Simulation summary

Formula  Space group  Theory  Remark  Result  experiment
PdPtSb  Pnma  DFT (r2SCAN)  -  interband ε2 (0.5 eV) 71; interband ε2 (0.75 eV) 35; interband ε2 (1 eV) 34; interband ε2 (1.25 eV) 26; interband ε2 (1.5 eV) 21; interband ε2 (2 eV) 14  -
orthorhombic Ta₂VRu₃ intermetallic  Cmmm  DFT (r2SCAN)  -  computed band gap with spin-orbit coupling 0.00 eV  -
SmRhIn2  Cmcm  DFT (r2SCAN)  -  mean Bader charge (Sm) 1.48 e; mean Bader charge (Rh) -1.28 e; mean Bader charge (In) -0.10 e  -
tetragonal YPd₄AuAl₂ intermetallic  I4/mmm  DFT (r2SCAN)  -  plasma frequency 4.08 eV; rms Fermi velocity 6.99 ×10⁵ m/s; resistivity times mean free path 21.8 ×10⁻¹⁶ Ω m²; lowest plasma frequency 2.85 eV; highest plasma frequency 4.57 eV; resistivity times mean free path along best axis 17.4 ×10⁻¹⁶ Ω m²  -
tetragonal Zr₄CuAl₂ intermetallic  I4mm  DFT (r2SCAN)  -  resistivity times mean free path along worst axis 37.7 ×10⁻¹⁶ Ω m²  -
orthorhombic hafnium arsenide (Hf₃As₂)  Pnma  DFT (r2SCAN)  -  elastic constant (C11) 233 GPa; elastic constant (C12) 105 GPa; elastic constant (C13) 85.5 GPa; elastic constant (C22) 203 GPa; elastic constant (C23) 120 GPa; elastic constant (C33) 230 GPa  -
orthorhombic C₅H₉ErN₂O₈  C222₁  r²SCAN+rVV10  -  volume 10.0 Å³/atom  volume = 10.30 Å³/atom (296 K, diffraction)
YAcWO6  P312  DFT (r2SCAN)  -  hole mass (in the ab plane) 1.4 m_e; hole mass (along c) 1.8 m_e  -
monoclinic CuAg₈Zn₂ intermetallic  C2/m  DFT (r2SCAN)  -  nearest neighbours (Ag–Zn) 2.76 Å; nearest neighbours (Cu–Ag) 2.76 Å  -
Y4Mg3Pd  P4/mmm  DFT (r2SCAN)  -  absorption of a small sphere in water (400 to 700 nm) 23 μm²/μm³; absorption of a small sphere in water (700 to 1350 nm) 7.5 μm²/μm³  -
tetragonal VPd₁₂Cu₃ intermetallic  P4/mmm  DFT (r2SCAN)  -  net moment 0.00 μB/atom  -
cubic MnCoNiIn intermetallic  F-43m  DFT (r2SCAN)  -  bulk modulus 145 GPa  -
monoclinic MnSbSe₄  C2/m  r²SCAN+rVV10  -  elastic constant (C44) 39.4 GPa; elastic constant (C55) 12.9 GPa; elastic constant (C66) 8.6 GPa; elastic constant (C15) -1.0 GPa; elastic constant (C25) -0.2 GPa; elastic constant (C35) -13.3 GPa  -
Mg6MnN5  P63/mcm  r²SCAN shifted to the HSE06 gap  -  refractive index at long wavelengths 2.25; electronic permittivity 5.06; refractive index at 589 nm 2.37; birefringence at long wavelengths 0.042; birefringence at 589 nm 0.003; Abbe number 12  -
trigonal strontium magnesium rhenium nitride (Sr₃MgRe₂N₆)  P-3m1  DFT (r2SCAN)  -  electron density of states mass 1.5 m_e; effective density of conduction states at 300 K 4.6e+19 per cm³; distance to the next conduction band 0.00 eV; hole mass 1.4 m_e; hole density of states mass 1.7 m_e; effective density of valence states at 300 K 5.4e+19 per cm³  -
monoclinic MnPt₅ intermetallic  C2/m  DFT (r2SCAN)  -  computed band gap 0.00 eV  -
perovskite calcium manganite  Pnma  r²SCAN+U  -  electron density of states mass 1.9 m_e; effective density of conduction states at 300 K 6.4e+19 per cm³; distance to the next conduction band of its spin 0.00 eV; hole mass 6.2 m_e; hole density of states mass 20 m_e; effective density of valence states at 300 K 2.2e+21 per cm³  -
monoclinic zinc cobalt fluoride (Zn₂CoF₆)  C2/c  r²SCAN+U  -  mean spins with what they induce (Co) 3 μB  -
hexagonal GdAuIn intermetallic  P-62m  DFT (r2SCAN)  metallic, and in good metals electrons carry most of the heat  bulk over shear modulus 2.58; longitudinal sound speed 3.51 km/s; transverse sound speed 1.77 km/s; mean sound speed 1.99 km/s; Debye temperature 207 K; minimum lattice thermal conductivity 0.48 W/(m K)  -
monoclinic silver cadmium gallium telluride (AgCdGaTe₃)  Cm  hybrid DFT (HSE06)  -  computed band gap 0.75 eV  -
monoclinic iron chromium vanadium oxide (Fe₃CrV₄O₁₆)  C2  r²SCAN+U  -  net moment 0.00 μB/atom  -
monoclinic Sr₄GeTeBr₂  P2/m  r²SCAN+rVV10  -  distance to the next valence band 0.46 eV  -
C18H30Ag6N4O18S2  P-1  DFT (r2SCAN)  -  r2SCAN gap without the coupling 1.98 eV  -
orthorhombic strontium zinc tin sulfide (Sr₂ZnSnS₅)  Cmc2₁  r²SCAN shifted to the HSE06 gap  -  refractive index at 589 nm (along a) 2.63; refractive index at 589 nm (along b) 2.63; refractive index at 589 nm (along c) 2.55  -
cryolite-type sodium hexafluoroscandate  -  DFT (r2SCAN)  -  hydrostatic bulk modulus 48.3 GPa  bulk modulus = 46 GPa (single crystal, high-pressure single-crystal X-ray diffraction)
orthorhombic YBe₂B₄O₈(BO₃)  Pna2₁  DFT (r2SCAN)  -  bulk modulus 116 GPa  -
monoclinic C₁₄H₈Br₂  P2₁  r²SCAN+rVV10  -  mean Bader charge (C) -0.02 e; mean Bader charge (H) 0.06 e; mean Bader charge (Br) -0.10 e  -
rhombohedral rubidium thallium vanadium iodide (Rb₂TlVI₆)  R-3  r²SCAN+U+rVV10  -  field gradient Vzz (Rb) 1.94 ×10²¹ V/m²; field gradient's asymmetry (Rb) 0.00; quadrupole coupling size (Rb) 6.25 MHz; highest NQR line (Rb) 3.12 MHz; field gradient Vzz (Tl) 4.95 ×10²¹ V/m²; field gradient's asymmetry (Tl) 0.00  -
Y2ZnIn  P4/mmm  DFT (r2SCAN)  -  colour CIELAB (L*) 79; colour CIELAB (a*) 2; colour CIELAB (b*) -1; colour CIELAB (C*) 2  -
Ti3GeO7  P21/m  r²SCAN+U  -  electrons per atom (filled shells, O 2p) 4.9; band centre from the valence band top (filled shells, O 2p) -3.34 eV  -
rhombohedral Ni₂Zn₃ intermetallic  R-3m  DFT (r2SCAN)  -  width of hyperbolic range 0.00 eV; mean interband ε2 from 800 to 2500 nm 36  -
tetragonal Sc₂Mn₂Ge₂C  I4/mmm  DFT (r2SCAN)  -  energy of formation -0.61 eV/atom  -